Calculated properties

| Crystal | Space group | Functional | Theoretical bandgap [eV] | experiment |
|---|---|---|---|---|
| D019 V3Sn | P63/mmc | DFT (LDA) | 0.0 | V3Sn (Pm-3n): band gap 0 eV (a metal, no gap) |